Computed values

Task: estimate the r2SCAN result for Pb_Cu in orthorhombic CZGeS (1 out of 8).
Answer: substitution energy 2.00 eV

Q: What does HSE06 give for HfRhP (space group P31m)?
A: The density of states within about 0.4 eV of the Fermi level is 0.323 states/eV per atom.

Task: estimate the optB88-vdW result for the (010) surface plane of intermetallic MgYRh (space group Pnma, No. 62) (film 8.1 angstroms in thickness).
Answer: work function 3.48 eV

Q: What does HSE06 give for F_B (9-fold site) in Nb3B4 (niobium boride) (space group C2/m, No. 12) (1 out of 20)?
A: The density of states within about 0.4 eV of the Fermi level is 0.239 states/eV per atom.

Task: estimate the SOGGA11 result for neutral Co_W in intermetallic WCo2Ga (space group P4/mmm, No. 123) (32-site supercell).
Answer: density of states within about 0.4 eV of the Fermi level 0.759 states/eV per atom

Task: estimate the optB86b-vdW result for ordered TaW0.5Mo0.5 (space group Fm-3m, No. 225).
Answer: density of states within about 0.4 eV of the Fermi level 0.743 states/eV per atom

Q: What does HSE06 give for the (11-20) surface plane of intermetallic CoAuAgSn2 (space group P3m1, No. 156) (film 4.3 angstroms in thickness)?
A: The magnetic moment is 0.36 μB/atom.

Task: estimate the LDA result for TiCu8 (space group I4/mmm).
Answer: density of states within about 0.4 eV of the Fermi level 0.648 states/eV per atom

Experiment gives bulk KPb2C2O6F (P63/mmc) a band gap of 3.9 eV (UV-vis absorption edge).
Q: What does r²SCAN+rVV10 give for a two-dimensional crystal of KPb2C2O6F (space group P6_3/mmc, No. 194) (1 ML)?
A: The theoretical band gap is 3.71 eV.

Q: What does PBEsol give for a film, in (100) orientation, of V4N3 (vanadium nitride) (~8 Å thick, outermost V replaced by Cr) (remark: doubtful)?
A: The mean distance to the nearest neighbour is 1.919 Å, the height between the outermost atoms is 6.420 Å and the distance from a replaced site to the nearest atom of the rest of the film is 1.852 Å.

Task: estimate the PBEsol+D3(BJ) result for the (001) surface plane of ordered Rb0.5Li0.5Br (space group P4/nmm, No. 129) (film 9.6 angstroms in thickness).
Answer: ionization potential 5.70 eV

Task: estimate the HSE06 result for the (001) surface of Nb2Sn (space group I4/mmm) (4.5 Å film).
Answer: density of states within about 0.2 eV of the Fermi level 0.948 states/eV per atom

Q: What does PBEsol give for neutral Sc_i in intermetallic Sc6PtBi2 (space group P31m, No. 157) (27-site supercell)?
A: The density of states within about 0.4 eV of the Fermi level is 1.003 states/eV per atom.

Q: What does PBEsol give for Re substituting for Pt (10-fold site) in Pt3Ge2 (space group Cmcm) (1 in 18)?
A: The density of states within about 0.4 eV of the Fermi level is 0.431 states/eV per atom.

Q: What does r2SCAN give for Sc substituting for Ta in TaMoN (space group P4/nmm) (1 in 8)?
A: The density of states within about 0.4 eV of the Fermi level is 0.251 states/eV per atom.

Q: What does HSE06 give for a film, in (101) orientation, of LaRu2Sb2 (lanthanum ruthenium antimonide) (slab thickness of about 8 Å, surface indexed in the ordered cell)?
A: The density of states within about 0.2 eV of the Fermi level is 0.556 states/eV per atom.

Q: What does r²SCAN+D3(BJ) give for Cl_O (2-fold site) in ZnP2O4H4 (space group Pmma, No. 51) (1 out of 16)?
A: The lattice constant a is 6.400 Å, the lattice constant b is 5.331 Å, the lattice constant c is 7.534 Å, the mean distance from the doped site to its nearest neighbour is 2.132 Å and the change in volume per atom is 3.932 %.

Task: estimate the r2SCAN result for RbAu2AsS4 (space group I222, No. 23).
Answer: formation energy -0.45 eV/atom

Q: What does HSE06 give for Pd8GaTe2 (palladium gallium telluride) (space group P-1, No. 2) (remark: doubtful: it includes the strain energy of another functional's geometry)?
A: The formation energy is -0.56 eV/atom.

Task: estimate the Stillinger-Weber (force field) result for ordered Zn0.5Hg0.5Se0.25Te0.5S0.25 (space group P1, No. 1).
Answer: shear modulus (Hill average) 22.53 GPa, Young's modulus (Hill average) 60.21 GPa, highest zone-centre vibration of the computed cell 400.3 cm⁻¹, energy of mixing from Zn4SeTe2S and Hg4SeTe2S in the Cm structure 5.544 meV/atom, Poisson's ratio (Hill average) 0.336 and longitudinal speed of sound in a polycrystal 3.654 km/s

Q: What does r2SCAN give for a film, in (0001) orientation, of intermetallic Ir3Rh (~11 Å thick, outermost Ir replaced by Co)?
A: The theoretical band gap is 0.00 eV.

Q: What does HSE06 give for LaZrGe (lanthanum zirconium germanide) (space group I4/mmm, No. 139)?
A: The density of states within about 0.4 eV of the Fermi level is 1.046 states/eV per atom.

Task: estimate the HSE12s result for HfFe2Ni3 (space group Imm2) (remark: doubtful: the cell isn't fully relaxed).
Answer: density of states within about 0.4 eV of the Fermi level 0.304 states/eV per atom, spin polarisation near the Fermi level 8.78 %, largest spin moment on one atom 3.326 μB and energy of mixing from HfFe5 and HfNi5 in the F-43m structure -82.57 meV/atom

Q: What does r2SCAN give for Mo_Sc (5-fold site) in Sc5Te3 (scandium telluride) (space group P6_3/mcm, No. 193) (1 out of 20)?
A: The lattice constant a is 8.524 Å, the lattice constant c is 5.770 Å, the mean distance from the doped site to its 5 nearest neighbours is 2.838 Å and the change in volume per atom is -0.943 %.

Task: estimate the r2SCAN result for the (100) surface of Ba2MgB2S6 (space group C2/m) (14.9 Å film).
Answer: electron affinity 2.43 eV

Q: What does r2SCAN give for the (100) surface plane of Sr2NiO3Cl (space group P4/nmm, No. 129) (film 3.8 angstroms in thickness)?
A: The work function is 5.31 eV.

Q: What does M06-2X give for ordered In0.75Ga0.25P0.25As0.75 (space group P1, No. 1)?
A: The theoretical widest gap near the Fermi level is 3.139 eV and the theoretical gap between filled and empty levels is 3.139 eV.

Q: What does r2SCAN give for the (010) surface plane of ordered Ta0.5Nb0.5W3 (space group Imm2, No. 44) (film 11.2 angstroms in thickness)?
A: The density of states within about 0.2 eV of the Fermi level is 0.555 states/eV per atom.

Task: estimate the PBEsol result for ordered PbS0.2Se0.6Te0.2 (space group I4mm, No. 107).
Answer: formation energy -0.48 eV/atom

Task: estimate the HSE06 result for LaAgSi (space group Cmcm).
Answer: density of states within about 0.4 eV of the Fermi level 0.264 states/eV per atom

Q: What does SevenNet-l3i5 (machine-learned potential) give for BeZn3SeTe3 (space group Cm, No. 8)?
A: The shear modulus (Hill average) is 20.78 GPa, the Young's modulus (Hill average) is 54.37 GPa, the Poisson's ratio (Hill average) is 0.308, the longitudinal speed of sound in a polycrystal is 3.792 km/s, the transverse speed of sound in a polycrystal is 1.996 km/s and the elastic Debye temperature is 222.8 K.

Q: What does mBEEF give for SnTaO3 (tin tantalum oxide) (space group C2, No. 5)?
A: The formation energy is -2.33 eV/atom.